Computed values

BeSrGeO4 (space group Cc) by DFT-r2SCAN => calculated bandgap energy 4.62 eV
Sn2TiO4 (space group P4_2/mbc) by DFT-HSE06 => calculated minimum direct energy gap 1.99 eV, calculated band gap with SOC 1.95 eV; vs lab value: optical gap 1.5 eV (roughly, the onset of the photovoltage, at an unstated temperature, by surface photovoltage spectroscopy, on a powder)
AlFe3Ti2 (space group P6_3/mmc) by DFT-r2SCAN => maximum on-site magnetic moment 2.18 μ_B, saturation magnetic polarisation J_s 0.51 T, magnitude of the spin polarization at the Fermi level 24 %
Hf5Zr2N2 (space group C2/m), (20-3) surface by DFT-r2SCAN => work function Φ 3.60 eV
Pt4Fe5Ge (space group P4/m) by DFT-r2SCAN => formation energy from the elements -0.29 eV/atom
HfKON (space group P4/nmm), neutral hafnium vacancy, Hf-rich by DFT-r2SCAN => E_form 11.76 eV
Cd2I2BrCl (space group Cmc2_1) by DFT-HSE06 => formation energy from the elements -0.91 eV/atom
SrRbSb (space group P4/nmm) by r2SCAN+rVV10 => shear modulus of elasticity 8 GPa, Young's modulus 20 GPa